Simulation summary

Formula	Space group	Functional	Net moment [μB/atom]	observed
Cl6MnRb3	P21/c	r²SCAN+U+rVV10	0.40	-
La10Si5Zn	Fmm2	r2SCAN	0.07	-
F9Na2Rb3Rh	P-3m1	r2SCAN	0.00	-
AgPu2Se6Tl3	C2/m	r²SCAN+rVV10	0.00	-
Al2TiV2	P4/mbm	r2SCAN	0.00	-
Eu2P3N7	P-421m	r2SCAN	1.00	-
AlCo2Fe	P4/mmm	r2SCAN	1.29	AlCo2Fe (L2_1 Heusler, partly disordered, Fm-3m): saturation moment per atom = 1.323 μB (SQUID magnetometry)
As2Br2Rb5	Cmce	r²SCAN+rVV10	0.00	-
HfV2Mn3	P4/mmm	r2SCAN	0.54	-
LaNpO2S	P3m1	r2SCAN	0.80	-
FeSc6Zn5	Immm	r2SCAN	0.01	-
Ti5MoMn4	P4/mmm	r2SCAN	0.00	-
Cl9InTl3V2	C2/m	r²SCAN+U+rVV10	0.00	-
NaPuVCl6	P-31c	r²SCAN+U	0.00	-
O6PuRb2Tl	I4/mmm	r2SCAN	0.00	-
Co2MgSc2	Immm	r2SCAN	0.00	-
AuNY3	Pm-3m	r2SCAN	0.20	-
Ru2Y2Zn	C2/c	r2SCAN	0.15	-
CuNpSe3Tl	Cmcm	r²SCAN+rVV10	0.00	-
Ba2Fe2O5	Imma	r²SCAN+U	0.00	-
ordered Cs1.5K0.5TcO4	C2/m	r2SCAN	0.14	-
PdZn3Zr3	Imm2	r2SCAN	0.19	-
La5Co2Ga	I4/mcm	r2SCAN	0.00	-
Mg3MnI8	R-3m	r²SCAN+U+rVV10	0.00	-